Simulation summary

TlTiSe2 (space group C2/c) by HSE06 => largest atomic spin magnetic moment 0.895 μB
KNaMnH6 (space group I-4m2) by r2SCAN => largest atomic spin magnetic moment 2.413 μB
Ca2RhZnO6 (space group C2/m), at 5 GPa by LAK => largest atomic spin magnetic moment 1.454 μB
RbFeF6 (space group R-3) by vdW-DF-cx => largest atomic spin magnetic moment 2.280 μB
BaFe4O7 (space group P6_3/m), +0.75% uniaxial strain along [1-100] by HSE12 (remark: not the ground state) => largest atomic spin magnetic moment 4.255 μB
Ca2IrGaO6 (space group C2/m), -0.75% biaxial strain in the (010) plane by HSE06 => largest atomic spin magnetic moment 1.226 μB
Chevrel-phase UMo6S8, +2% biaxial strain in the (10-10) plane by PBEsol (remark: doubtful: the result may have an error that comes from the set-up or the analysis) => largest atomic spin magnetic moment 2.045 μB
CdMn3Se2Te2 (space group R3m), at 2 GPa by r2SCAN (remark: not the ground state) => largest atomic spin magnetic moment 4.554 μB
LiCrO2 (space group C2/m) by LDA+U => largest atomic spin magnetic moment 2.784 μB; vs experiment: LiCrO2 (R-3m): ordered moment = 2.68 μB (for Cr, give or take 0.13)
Pb2FeTaO6 (space group Pmm2), -1% uniaxial strain along [001] by mBEEF (remark: not the ground state) => largest atomic spin magnetic moment 4.142 μB; vs experiment: unstrained Pb2FeTaO6 (alloy, R3m): ordered moment = 3.08 μB (for Fe, 10 K, neutron powder diffraction)
Cs2NaVClF5 (space group I4mm), spins ferromagnetic by optB88-vdW => largest atomic spin magnetic moment 1.820 μB
TiCl3, 2D sheet, +4% uniaxial strain along a shortest lattice vector, other dimensions held by r2SCAN => largest atomic spin magnetic moment 0.894 μB, total energy per atom referenced to zero strain 3.398 meV/atom, uniaxial stress as force per unit width (positive for tension) 0.898 N/m
ZrCrSb (space group Pnma), +1.6% uniaxial strain along [010] by HSE06 => largest atomic spin magnetic moment 3.672 μB
VMo2Se2Te4 (space group P3m1), on the lattice of HfMo2Se2Te4 by HISS => largest atomic spin magnetic moment 1.780 μB
In2PbFeCl6 (space group R-3), -0.8% uniaxial strain along [11-20] by r2SCAN => largest atomic spin magnetic moment 3.453 μB
CrOCl, 2D sheet by LDA (VWN)+U => largest atomic spin magnetic moment 2.697 μB
Zr2FeZn3 (space group P6_3/mmc) by LDA+SOC (remark: doubtful) => largest atomic spin magnetic moment 1.013 μB
NaFeH3 (space group P63/mmc), spins 90° spiral by AM05 => largest atomic spin magnetic moment 0.989 μB
pyrochlore Y2Mo2O7, +1% biaxial strain in the (001) plane by HSE06 => largest atomic spin magnetic moment 1.804 μB
Mn3AlTe6 (space group Pm) by HSE06 => largest atomic spin magnetic moment 4.189 μB
BaNiO2 (space group P3121), spins parallel by mBEEF => largest atomic spin magnetic moment 1.594 μB
double perovskite Ba2LuRuO6 by optPBE-vdW => largest atomic spin magnetic moment 1.917 μB; vs experiment: ordered moment = 2.06 μB (for Ru, by neutron diffraction)
BaMnCO3F2 (space group P6_3/m), spins ferromagnetic by mTASK => largest atomic spin magnetic moment 4.685 μB
rhodochrosite (MnCO3) (space group R-3c), -2% uniaxial strain along [0001] by mBJ => largest atomic spin magnetic moment 4.598 μB; vs experiment: unstrained MnCO3 (calcite, R-3c): ordered moment = 5 μB (for Mn)